Within DFT-LDA, N5 Nb2 Ti3 (space group R-3m, no. 166) (at 6 GPa) is found to have a volume of 9 Å³/atom.
Ag1 Cu1 In2 Pt4 (space group P4/mmm, no. 123) was studied in PET-OMat-S (machine-learned potential), where its volume equals 16 Å³/atom.
Within DFT (r2SCAN), ordered Sn0.25Si0.75O2 (space group R3m, no. 160) is found to have a volume of 19 Å³/atom.
anatase-type ZrO2 (space group I4_1/amd, no. 141) (-0.75% uniaxial strain along [001]) was studied in MACE-MPA-0 (machine-learned potential), where its volume equals 15 Å³/atom. When unstrained ZrO2 (P21/c) is measured, the volume is 11.74 Å³/atom (diffraction).